monoclinic SrBiO₃ (under biaxial strain of +3% in the (010) plane) was studied in WC+SOC, where its calculated band gap Eg equals 0.44 eV. Within LDA, Pb₄GeTe₅ in I4, #79 is found to have an electron effective mass of 0.28 m0. Experimentally, HfS3 (monoclinic ZrSe3-type, P21/m) has a smallest direct gap of 2.3 eV (nanostructure, UV-vis-NIR absorption). Within HSE06+D3, HfS3 in Cmcm (+2% biaxial strain in the (010) plane, other dimensions held) is found to have a calculated direct band gap of 1.910 eV, a ΔE vs. the undeformed cell of 7.416 meV atom⁻¹ and a ⟨σ∥⟩ (tension positive) of 2.885 GPa. Within r2SCAN+D3(BJ), SnGe3P4 in Pm is found to have a calculated density of 4.181 g/cm3 and an average distance from each atom to its closest neighbor of 2.363 angstrom. Co₂CuAl₄ in I4/mmm, #139 was studied in HSE06, where its calculated band gap Eg equals 0.00 eV. Ge₃Si₂C in P3m1, #156 (under an applied pressure of 8 GPa) was studied in r²SCAN, where its average volume per atom equals 16.9 Å³/atom. Within r²SCAN, Na₂SnSeTe in P2₁/m, #11 (remark: doubtful) is found to have a directionally averaged hole effective mass (harmonic mean) of 0.421 m0. Ag4CuAuNb2Te8 in I-4m2 was studied in PBEsol, where its average volume per atom equals 29.7 Å³/atom. Within HSEsol, K₂ZrTaO₆ in Fm3̄m, #225 is found to have a lowest zone-center optical phonon frequency (negative if imaginary) of 151.9 1/cm. C₄H₄N₆S₂ in C2/c, #15 (under an applied pressure of 2 GPa) was studied in rVV10, where its lowest zone-center optical phonon frequency (negative if imaginary) equals 60.01 1/cm. Within r²SCAN, MnNi₇ in P6̄m2, #187 is found to have an E_form of -0.06 eV atom⁻¹. Within CHGNet 0.3.0 (machine-learned potential), β-cristobalite SiO₂ in I4̄2d, #122 ([100], [001] shear strain component = +6.75%) is found to have a ΔE vs. the undeformed cell of 4.700 meV atom⁻¹ and a shear stress of 1.707 GPa. Within Stillinger-Weber (force field), Cd₄HgS₃Te₂ in Cm, #8 is found to have an average volume per atom of 28.1 Å³/atom. Within LDA, In8Al2P8BiSb in Pm (remark: doubtful: it includes the strain energy of another functional's geometry) is found to have an E_form of -0.18 eV atom⁻¹. CaCu₂Al in R3̄m, #166 was studied in HSE12s, where its average volume per atom equals 19.9 Å³/atom. KLiZnTe₂ in I4̄m2, #119 was studied in WC, where its average volume per atom equals 27.6 Å³/atom.